Simulation summary

crystal & space group & system & method & remark & result & experimental value \\
\hline
Hf-Ni-Ga compound HfNi4Ga3 & P4/mmm & - & DFT-PBEsol & - & volume 12.7 Å³ per atom & - \\
rhombohedral perovskite BiAlO3 & - & platinum substituting for bismuth (PtBi), 1 out of 8 & DFT-HSE06 & - & calculated widest gap near the Fermi level 2.580 eV; calculated gap between filled and empty levels 2.580 eV; net spin moment of the cell 1 μB; largest spin moment on one atom 0.502 μB & - \\
Sc-Zr-Ag compound Sc6Zr2Ag & P-62m & - & DFT-r2SCAN & - & lattice constant a 8.515 Å; lattice constant c 3.326 Å; density 4.453 g/cm³; mean distance to the nearest neighbour 3.014 Å; shortest distance between two atoms 2.878 Å & - \\
barium copper oxide Ba2CuO3 & Immm & (100) facet, 7.5 Å thick & r2SCAN+rVV10 & - & surface energy 1.20 J/m² & - \\
manganese rhodium telluride MnRhTe & F-43m & (110) facet, 10.7 Å thick & DFT-HSE06 & - & density of states within about 0.2 eV of the Fermi level 0.357 states/eV per atom; spin polarisation near the Fermi level 56.95 %; largest spin moment on one atom 4.365 μB & - \\
ThP2S6 & P4_2/m & neutral phosphorus vacancy (VP), 36-atom cell, μi = μi(pure element) & DFT-PBEsol & - & formation energy 2.97 eV & - \\
Co-Ni-Al compound Co4Ni2Al9 & R3 & - & MEAM (force field) & - & volume 13.8 Å³ per atom & - \\
Sr-Pd-Zn compound Sr2PdZn & R3m & (11-20) facet, 8.8 Å thick & DFT (LDA) & doubtful: it includes the strain energy of another functional's geometry & surface energy 0.84 J/m² & - \\
Au3Ag7Zn & P3 & neutral Ag vacancy (next to 7 Ag, 2 Au and 2 Zn), 33-atom cell, from the pure elements & DFT-r2SCAN & - & formation energy 0.73 eV & - \\
Hf-Pt-Zn compound Hf2Pt9Zn & P4/mmm & gold substituting for platinum (AuPt) (site 2 of 4), 1 out of 18 & DFT-r2SCAN & - & density of states within about 0.4 eV of the Fermi level 0.421 states/eV per atom & - \\
Bi3AsSe3 (010) surface & P2_1/m & 6.3 Å thick & DFT (LDA) & doubtful: it includes the strain energy of another functional's geometry & surface energy 0.68 J/m² & - \\
Zr-Ni-Sn compound Zr2Ni3Sn2 & R3m & - & DFT-HSE06 & - & density of states within about 0.4 eV of the Fermi level 0.260 states/eV per atom & - \\
Mg-Pd-Zn compound Mg4PdZn2 & R-3m & (0001) facet, 14.4 Å thick & DFT-r2SCAN & - & density of states within about 0.2 eV of the Fermi level 0.358 states/eV per atom & - \\
yttrium scandium indium nitride Y3Sc4InN8 & Cm & neutral scandium vacancy (VSc) (site 1 of 4), cell size N_atoms = 32 & DFT-r2SCAN & - & mean outward shift of the defect site's first shell of neighbours 0.170 Å; largest shift of a host atom 0.223 Å & - \\
Nb-W-Rh-Al compound Nb2WRh3Al6 & Cmmm & - & DFT-r2SCAN & - & formation energy -0.68 eV per atom & - \\
SrRu2O6 & P-31m & (11-20) surface, 5.2 Å film & DFT-PBEsol & - & calculated smallest direct gap 0.382 eV & bulk SrRu2O6 (P-31m): band gap = 0.4 eV (single crystal, 10 K, Ru L3 RIXS) \\
YbNiSb & F-43m & neutral Yb vacancy, 24-atom cell & DFT-PBEsol & doubtful & density of states within about 0.4 eV of the Fermi level 4.342 states/eV per atom; net spin moment of the cell 2.162 μB & - \\
YB2C (100) surface & Pbam & 10.0 Å thick & r2SCAN+D3(BJ) & - & work function 2.96 eV & - \\
lithium thallium gallium fluoride LiTl2GaF6 & P-3m1 & (11-20) facet, 11.7 Å thick & DFT-HSE06 & - & ionization energy 8.16 eV & - \\
Y-Hf-Ga compound Y2HfGa2 & P4/mbm & (100) facet, 10.9 Å thick & DFT-HSE06 & - & calculated band gap 0.00 eV & - \\
Cu2SiSeTe2 & Cmc2_1 & - & MACE-MPA-0 (machine-learned potential) & without LO-TO splitting & highest zone-center phonon 321 cm⁻¹ & - \\
MoSTe & P3m1 & neutral molybdenum antisite on the tellurium site (MoTe) (site 1 of 3), cell size N_atoms = 36 & DFT (LDA) & doubtful: the moment doesn't fit the electron count, so bands are partly filled on this k-mesh & calculated gap between filled and empty levels 0.000 eV & - \\
TiNb3CN3 & Pm-3m & neutral carbon vacancy (VC), cell size N_atoms = 32 & DFT-r2SCAN & - & density of states within about 0.4 eV of the Fermi level 0.437 states/eV per atom & - \\
CdI2-type SnSe2 & - & bismuth substituting for selenium (BiSe), 1 out of 18 & rev-vdW-DF2 & - & substitution energy 1.31 eV & - \\